ScAlN2(110) slab in P4/mmm, tetragonal, 8.6 Å slab; GGA-PBEsol; electron affinity: 2.40 eV
B19 WIr in Pmma, orthorhombic; PET-MAD-S 1.6 (machine-learned potential); volume: 14.9 Å³ per atom [lab value: volume 14.78 Å³/atom (diffraction)]
TaNbS2Se2, neutral Ta vacancy in a sheet, 36-atom cell, from the pure elements; PET-MAD-S 1.6 (machine-learned potential); formation energy: 3.57 eV
FeSe, point defect P_Se in a sheet, 25% P substitution; GGA-PBEsol (remark: doubtful); density of states within about 0.4 eV of the Fermi level: 0.881 states/eV per atom
GeSiO4(100) slab in Cmmm, orthorhombic, 12.1 Å slab; r2SCAN meta-GGA; electron affinity: 4.95 eV
NaBiS2(11-20) slab in R-3m, rhombohedral, 6.1 Å slab; HSE06 hybrid DFT; theoretical smallest direct gap: 0.964 eV [lab value: NaBiS2 (alloy, Fm-3m): band gap 1.4 eV (nanostructure, optical absorption)]
Al5PAs4 in I-4m2, tetragonal, point defect Sn_Al (site 3 of 3), sublattice concentration 1/25; GGA-PBE; theoretical widest gap near the Fermi level: 1.435 eV; theoretical gap between filled and empty levels: 0.000 eV
VSi2, slab model of the (0001) surface, with a thickness of about 10 Å; GGA-PBEsol; density of states within about 0.2 eV of the Fermi level: 0.657 states/eV per atom; spin polarisation near the Fermi level: -7.08 %; largest spin moment on one atom: 0.894 μB